Calculated properties

zirconium selenide ZrSe2 (P42/nmc), at a pressure of 2 GPa
functional: DFT (PBE)
lattice parameter a: 4.616 Å
lattice constant c: 6.656 Å
ρ_calc: 5.835 g/cm³
average nearest-neighbor distance: 2.685 Å
mean bond length between the Zr site and its 4 nearest neighbours: 2.685 Å
experimental value: ZrSe2 (hexagonal, P-3m1) at ambient pressure: density 5.48 g/cm³

LaFe3B4O12 (R32), +0.75% biaxial strain parallel to (0001)
functional: r2SCAN meta-GGA
remark: not the ground state
lattice parameter a: 9.721 Å
lattice constant c: 7.571 Å
ρ_calc: 4.355 g/cm³
average nearest-neighbor distance: 1.520 Å
shortest bond length from B to its first coordination sphere: 1.374 Å
distance from boron to the furthest atom in its first coordination sphere: 1.388 Å
experimental value: unstrained LaFe3B4O12 (R32): a = 9.592, c = 7.597 Å (diffraction)

wurtzite InP (P63mc)
functional: DFT (PBEsol)
lattice parameter a: 4.145 Å
lattice constant c: 6.803 Å
ρ_calc: 4.782 g/cm³
average nearest-neighbor distance: 2.541 Å
experimental value: InP (P63mc): a = 4.142, c = 6.801 Å (nanostructure, X-ray diffraction); InP (zincblende, F-43m): density 4.789 g/cm³

CsCl-type RhAl, at a pressure of 5 GPa
functional: r2SCAN meta-GGA
lattice parameter a: 2.956 Å
ρ_calc: 8.351 g/cm³
average nearest-neighbor distance: 2.560 Å
shortest bond length from Rh to its first coordination sphere: 2.560 Å
distance from rhodium to the furthest atom in its first coordination sphere: 2.560 Å
volume change: -2.182 %
experimental value: RhAl (CsCl type, Pm-3m) at ambient pressure: a = 2.986 Å; RhAl (Pm-3m) at ambient pressure: density 8.1 g/cm³ (X-ray)

barium aluminum hafnium oxide BaAl2HfO6 (P4/mmm), at a pressure of 5 GPa
functional: DFT (PBEsol)
lattice parameter a: 3.703 Å
lattice constant c: 7.370 Å
ρ_calc: 7.653 g/cm³
average nearest-neighbor distance: 1.977 Å
shortest bond length from Ba to its first coordination sphere: 2.619 Å
distance from barium to the furthest atom in its first coordination sphere: 2.816 Å

Fe4RhCo3 (P4/mmm), -1.2% biaxial strain in the (001) plane
functional: DFT (PBEsol)
lattice parameter a: 3.966 Å
lattice constant c: 5.822 Å
ρ_calc: 9.124 g/cm³
average nearest-neighbor distance: 2.442 Å
shortest bond length from Co to its first coordination sphere: 2.423 Å
distance from cobalt to the furthest atom in its first coordination sphere: 2.497 Å

Si4Ge3C (P-43m)
functional: DFT (PBE)
lattice parameter a: 5.300 Å
ρ_calc: 3.818 g/cm³
average nearest-neighbor distance: 2.169 Å

tin germanide SnGe7 (R3), +1.2% biaxial strain parallel to (0001)
functional: DFT (PBE)
lattice parameter a: 10.40 Å
lattice constant c: 6.027 Å
ρ_calc: 5.534 g/cm³
average nearest-neighbor distance: 2.535 Å
shortest bond length from Ge to its first coordination sphere: 2.491 Å
distance from germanium to the furthest atom in its first coordination sphere: 2.751 Å